DFT results

Task: estimate the r2SCAN+rVV10 result for Ta3Sb (space group Pm-3n).
Answer: magnetic moment 0.0 μB per atom

Task: estimate the r2SCAN+rVV10 result for Sn2TlF7 (space group P312, no. 149).
Answer: highest vibration at Γ, without the longitudinal shift 562 cm⁻¹, strongest Raman line between 120 and 400 cm⁻¹ 196 cm⁻¹, scattering efficiency of the strongest Raman line between 120 and 400 cm⁻¹ 310.9 10⁻⁹ per cm and steradian, scattering efficiency of all the Raman lines between 120 and 400 cm⁻¹, longitudinal ones aside 566.5 10⁻⁹ per cm and steradian and share of the strongest Raman line between 120 and 400 cm⁻¹ in the spectrum's area 26 %

Q: What does isotropic Eliashberg theory in PBEsol give for IrLi2 (space group P6/mmm, no. 191)?
A: The superconducting temperature by isotropic Eliashberg theory is 0.0 K.

Task: estimate the r2SCAN+rVV10 result for In2ZnSe4 (space group I-4, no. 82).
Answer: volume 27 Å³ per atom
As measured, it has a volume of 26.60 Å³/atom (diffraction).